WC gives NiPtCoFe in Pmmm (+3% shear strain between [010] and [100]) a magnetic moment per atom of 1.38 μ_B/atom. Experimentally, unstrained Fe0.25Co0.25Ni0.25Pt0.25 (alloy, Fm-3m) has a saturation moment per atom of 1.456 μB (50 K, isothermal magnetization curve).
rSCAN gives α-AlF3 in R-3c (remark: doubtful) a hole conductivity effective mass (directional harmonic mean) of 5.216 m_0.